Calculations on an ultrathin sheet of PtSnSe4 with LDA yield a lowest optical phonon at the zone centre (negative if imaginary) of 79.75 cm⁻¹.

With PET-MAD-S 1.6 (machine-learned potential), we obtain for ordered Na0.5Li0.5TaO2 in P-3m1 a lowest optical phonon at the zone centre (negative if imaginary) of 56.00 cm⁻¹.

With GGA-PBE, we obtain for ordered In0.5Ga0.5Te in P4/mmm a lowest optical phonon at the zone centre (negative if imaginary) of 34.68 cm⁻¹.

With PET-OMAD-S (machine-learned potential), we obtain for ordered Sn0.2Si0.8C in P3m1 a lowest optical phonon at the zone centre (negative if imaginary) of 99.51 cm⁻¹.

With GGA-PBEsol, we obtain for GaTlP2 in R3m a lowest optical phonon at the zone centre (negative if imaginary) of 50.18 cm⁻¹.

With GGA-PBEsol, we obtain for beta-Si3N4 in P63/m a lowest optical phonon at the zone centre (negative if imaginary) of 174.4 cm⁻¹ and a mean electronic relative permittivity of 4.307. Measurements on Si3N4 (P63/m) find an electronic permittivity of 4.

With EAM (force field), we obtain for Al2Ni3Pt3 in Pmmm a lowest optical phonon at the zone centre (negative if imaginary) of 81.41 cm⁻¹.

With GGA-PBEsol, we obtain for gamma AlTi a lowest optical phonon at the zone centre (negative if imaginary) of 272.4 cm⁻¹.

Calculations on antiperovskite GaFe3N with PET-OMat-S (machine-learned potential) yield a lowest optical phonon at the zone centre (negative if imaginary) of 141.3 cm⁻¹.

Calculations on Sr2CP2Cl2 in C2/m (-1% biaxial strain in the (001) plane) with GGA-PBE yield a lowest optical phonon at the zone centre (negative if imaginary) of 48.26 cm⁻¹.

With MACE-MPA-0 (machine-learned potential), we obtain for MoHf3N2 in Amm2 a lowest optical phonon at the zone centre (negative if imaginary) of 40.56 cm⁻¹.

Calculations on TiLaO2Se in P4/mmm with MACE-MPA-0 (machine-learned potential) yield a lowest optical phonon at the zone centre (negative if imaginary) of -163.4 cm⁻¹.

With PET-OMAD-S (machine-learned potential), we obtain for ordered Si0.125Ge0.875 in P-43m (+0.8% biaxial strain in the (111) plane) a lowest optical phonon at the zone centre (negative if imaginary) of 75.06 cm⁻¹.

With PBE+D3(BJ), we obtain for InGa3Se4 in P3m1 a lowest optical phonon at the zone centre (negative if imaginary) of 20.49 cm⁻¹.

With GGA-PBE, we obtain for FeMnCr2 in P4/mmm (remark: doubtful) a lowest optical phonon at the zone centre (negative if imaginary) of 147.4 cm⁻¹.

Calculations on Ga2BAs3 in P3m1 (+2% biaxial strain in the (0001) plane) with r²SCAN yield a lowest optical phonon at the zone centre (negative if imaginary) of 60.49 cm⁻¹.

Calculations on Al2CS in R3m with GGA-PBEsol yield a lowest optical phonon at the zone centre (negative if imaginary) of 143.5 cm⁻¹ and a mean electronic relative permittivity of 7.203.

Calculations on wurtzite CuCl in P63mc (-3% biaxial strain in the (0001) plane) with GFN1-xTB (tight binding) yield a lowest optical phonon at the zone centre (negative if imaginary) of 51.36 cm⁻¹.

With GGA-PBEsol, we obtain for γ-TiCu in P4/nmm a lowest optical phonon at the zone centre (negative if imaginary) of 182.7 cm⁻¹.

With PBEsol+D3(BJ), we obtain for Mg2HgSeTe2 in I-4m2 a lowest optical phonon at the zone centre (negative if imaginary) of 20.78 cm⁻¹.

Calculations on ordered Sn0.25Si0.75 in P3m1 (+3.6% uniaxial strain along [1-100]) with GGA-PBEsol yield a lowest optical phonon at the zone centre (negative if imaginary) of 64.15 cm⁻¹.

With rigid-ion Morse (force field), we obtain for Sn3Si2GeO12 in P2 a lowest optical phonon at the zone centre (negative if imaginary) of 46.72 cm⁻¹.

Calculations on AlInO3 in C2/m with MACE-MPA-0 (machine-learned potential) yield a lowest optical phonon at the zone centre (negative if imaginary) of -29.69 cm⁻¹.

Calculations on Al3PtLa in I4mm with r²SCAN yield a lowest optical phonon at the zone centre (negative if imaginary) of 80.29 cm⁻¹.